DFT results

Compound	Space group	System	Functional	Remark	Result	experiment
AsGaSe2Te	R3m	-	PBE+D3(BJ)	-	average DOS within approximately ±0.2 eV of the Fermi level 0.163 states/eV per atom	-
BiLiMg	F-43m	-	PBEsol+SOC	-	ν (Hill average) 0.298; v_L (polycrystal) 3.068 km/s; polycrystalline transverse sound velocity 1.646 km/s; Debye temperature Θ_D from the average sound velocity 192.7 K	-
MgCdSn2O6	R3	-	DFT (PBE)	-	lattice parameter along the a axis 5.439 Å; c 14.62 Å; density 6.251 g/cc; average nearest-neighbour interatomic distance 2.087 Å	-
CoRuSi4	P4/mmm	-	WC	-	theoretical energy band gap 0.00 eV	-
Ta2Ba2O7	Imma	+2.25% (010) biaxial strain	PET-MAD-S 1.6 (machine-learned potential)	-	E(ε) − E(0) 10.64 meV per atom; ⟨σ_∥⟩ (tension positive) 5.008 GPa	-
orthorhombic silicon(IV) selenide	-	+0.75% (001) biaxial strain	r2SCAN+D3(BJ)	without LO-TO splitting	maximum zone-center phonon frequency (no LO-TO splitting) 508 1/cm	unstrained SiSe2 (bulk chain structure of edge-sharing tetrahedra, Ibam): highest zone-centre phonon 515 cm⁻¹ (Raman)
YSc2N3	Immm	-	DFT (PBE)	without LO-TO splitting	maximum zone-center phonon frequency (no LO-TO splitting) 534 1/cm	-
Co2Ni	Cm	+1% uniaxial strain along [001]	r2SCAN meta-GGA	-	magnetization M 1.45 μB/atom	-
germanium carbide	Imm2	-	PET-OMAD-S (machine-learned potential)	doubtful: it includes the strain energy of another functional's geometry	heat of formation 0.87 eV per atom	-
RhRu3	Pm-3m	-	PET-OMat-S (machine-learned potential)	-	V/N 13.8 Å³ per atom	-
PbBi2NiO6	R3	-	PBE+U	-	theoretical energy band gap 1.61 eV	-
VHfSe2Te2	-	2D form	DFT-LDA	doubtful	work function 5.11 eV	-